First-principles data

## B2 TiRu
GGA-PBEsol results
lattice constant a: 3.046 Å
density: 8.749 g/cm³
mean distance to the nearest neighbour: 2.638 Å
shortest distance from Ti to its first shell of neighbours: 2.638 Å
longest distance from Ti to its first shell of neighbours: 2.638 Å
experiment: a = 3.067 Å (diffraction)

## SrCd2Ge2 (I4/mmm)
GGA-PBEsol results
lattice constant a: 4.469 Å
lattice constant c: 11.68 Å
density: 6.520 g/cm³
mean distance to the nearest neighbour: 2.803 Å
experiment: a = 4.56, c = 11.63 Å (ThCr2Si2 type, X-ray diffraction), density = 6.28 g/cm³ (ThCr2Si2 type, X-ray density, X-ray diffraction)

## body-centered tetragonal In
GGA-PBEsol results
remark: doubtful: the cell's symmetry or starting geometry may have kept it from a lower structure
lattice constant a: 3.376 Å
lattice constant c: 4.491 Å
experiment: a = 3.25, c = 4.95 Å (tetragonal)

## rocksalt SnSe
GGA-PBEsol results
lattice constant a: 5.943 Å
density: 6.257 g/cm³
mean distance to the nearest neighbour: 2.971 Å
experiment: a = 6.02 Å (cF8); SnSe (Pnma): density = 6.179 g/cm³ (273 K)

## anatase TiO2 (I41/amd), +2% biaxial strain in the (001) plane
GGA-PBEsol results
lattice constant a: 3.849 Å
lattice constant c: 9.298 Å
density: 3.851 g/cm³
mean distance to the nearest neighbour: 1.958 Å
shortest distance from O to its first shell of neighbours: 1.958 Å
longest distance from O to its first shell of neighbours: 1.963 Å
experiment: unstrained TiO2 (anatase, I41/amd): a = 3.78, c = 9.49 Å, density = 3.84 g/cm³ (theoretical density)

## rock-salt NaCl (Fm-3m), at 6 GPa
GGA-PBEsol results
lattice constant a: 5.311 Å
density: 2.591 g/cm³
mean distance to the nearest neighbour: 2.655 Å
shortest distance from Na to its first shell of neighbours: 2.655 Å
longest distance from Na to its first shell of neighbours: 2.655 Å
change in volume: -14.64 %
experiment: NaCl (cubic, Fm-3m) at ambient pressure: a = 5.64 Å; NaCl (rocksalt, Fm-3m) at ambient pressure: density = 2.2 g/cm³ (298 K)

## RuSe2 (Pa-3)
GGA-PBEsol results
lattice constant a: 5.919 Å
density: 8.296 g/cm³
mean distance to the nearest neighbour: 2.461 Å
experiment: a = 5.92 Å (C2 (pyrite type)), density = 8.25 g/cm³ (pyrite)

## InAl2NAs2 (I-4m2)
r²SCAN results
lattice constant a: 3.824 Å
lattice constant c: 15.68 Å
density: 4.819 g/cm³
mean distance to the nearest neighbour: 2.257 Å
shortest distance from In to its first shell of neighbours: 2.557 Å
longest distance from In to its first shell of neighbours: 2.557 Å

## fluorite-type PtSn2 (Fm-3m), +3% uniaxial strain along [111]
GGA-PBEsol results
lattice constant a: 6.473 Å
density: 10.61 g/cm³
mean distance to the nearest neighbour: 2.786 Å
shortest distance from Pt to its first shell of neighbours: 2.786 Å
longest distance from Pt to its first shell of neighbours: 2.854 Å
mean transverse strain: -1.186 %
experiment: unstrained PtSn2 (Fm-3m): a = 6.433 Å

## L11 PtCu (R-3m), +3% uniaxial strain along [0001]
GGA-PBEsol results
lattice constant a: 2.685 Å
lattice constant c: 13.07 Å
density: 15.79 g/cm³
mean distance to the nearest neighbour: 2.674 Å
shortest distance from Cu to its first shell of neighbours: 2.674 Å
longest distance from Cu to its first shell of neighbours: 2.685 Å
experiment: unstrained PtCu (L1_1 (rhombohedral, ordered), R-3m): a = 2.7, c = 12.9 Å; unstrained PtCu (hongshiite, R-3m): density = 15.75 g/cm³

## Ni3Si (Pm-3m), +1.6% uniaxial strain along [111]
GGA-PBEsol results
lattice constant a: 3.471 Å
density: 8.108 g/cm³
mean distance to the nearest neighbour: 2.438 Å
shortest distance from Ni to its first shell of neighbours: 2.438 Å
longest distance from Ni to its first shell of neighbours: 2.471 Å
mean transverse strain: -0.370 %
experiment: unstrained Ni3Si (cubic, Pm-3m): density = 7.9 g/cm³; unstrained Ni3Si (L1_2, Pm-3m): a = 3.5 Å

## antifluorite Rb2Se (Fm-3m)
GGA-PBEsol results
lattice constant a: 7.956 Å
density: 3.297 g/cm³
mean distance to the nearest neighbour: 3.445 Å
mean distance from Se to its 8 nearest neighbours: 3.445 Å
experiment: a = 8.01 Å (cubic), density = 3.22 g/cm³ (cubic, 298 K)